crystal & symmetry & expt. & method & remark & result \\
\hline
Si:B (N_B = 10^19.3 cm⁻³, T$_{growth}$ = 900 °C) & - & - & VASP (PBEsol) & an upper limit & log₁₀(compensating charge density/cm⁻³) 12 \\
monoclinic CoGd$_{3}$Ni & C2/m & volume 23.03 Å³/atom (296 K, diffraction) & r2SCAN & - & atomic volume 23 Å3/atom \\